First-principles data

With DFT-PBE, we obtain for ordered Cd0.5Zn0.5Se in #160 a theoretical band gap of 0.6 eV. In experiments on Cd0.5Zn0.5Se (alloy, F-43m), the band gap is 2.1 eV (experimental value quoted from Adachi's 2009 compilation). Calculations on Sn4Ge3C in #215 with RPBE yield a density of states at the Fermi level of 0.117 states/eV per atom. Calculations on Pd5CoSi2Ge in #38 with TPSS yield a density of states within about 0.2 eV of the Fermi level of 0.441 states/eV per atom. With PBEsol+SOC, we obtain for Ir6GeSi2 in P-62m a density of states within about 0.2 eV of the Fermi level of 0.829 states/eV per atom.